{"formula": "In5N2PAs2", "sg": "R3m, rhombohedral", "xc": "PET-MAD-S 1.6 (machine-learned potential)", "ΔHf [eV per atom]": -0.07}
{"formula": "Y2Cu4Sb5", "sg": "I4/mmm, tetragonal", "xc": "PBEsol", "remark": "without LO-TO splitting", "maximum zone-center phonon frequency (no LO-TO splitting) [cm⁻¹]": 205}
{"formula": "LiScHf2O6", "sg": "R3, rhombohedral", "xc": "SevenNet-0+D3(BJ) (machine-learned potential)", "softest optical mode frequency at q = 0 (negative if unstable) [cm⁻¹]": 138.2}
{"formula": "Cr8Ir", "sg": "I4/mmm, tetragonal", "case": "-3% uniaxial strain along [001]", "xc": "r2SCAN", "remark": "doubtful", "total energy per atom referenced to zero strain [meV per atom]": 15.64}
{"formula": "Zr3IrCoNiAl3", "sg": "P-6, hexagonal", "case": "+1.2% biaxial strain in the (0001) plane", "xc": "PBEsol", "remark": "doubtful", "total energy per atom referenced to zero strain [meV per atom]": 2.453}
{"formula": "Zr2Pd2InBi", "sg": "I-42d, tetragonal", "xc": "PBEsol", "calculated electronic band gap [eV]": 0.43}
{"formula": "C20H20AsF6O4S12", "sg": "P-1, triclinic", "case": "at 2 GPa", "xc": "rVV10", "a-axis lattice constant [Å]": 5.296, "cell parameter along the b axis [Å]": 9.094, "c lattice constant [Å]": 15.61, "mass per unit volume [g/cc]": 2.196, "⟨dNN⟩ [Å]": 1.351, "shortest center-to-vertex distance in the H coordination polyhedron [Å]": 1.091, "experiment": "C20H20AsF6O4S12 (P-1): a = 5.752, b = 9.428, c = 15.874 Å (single crystal, 293 K, single-crystal X-ray diffraction, on the paper's own axes)"}
{"formula": "Si2CAs4", "sg": "Aea2, orthorhombic", "xc": "PET-OMat-S (machine-learned potential)", "softest optical mode frequency at q = 0 (negative if unstable) [cm⁻¹]": 41.02}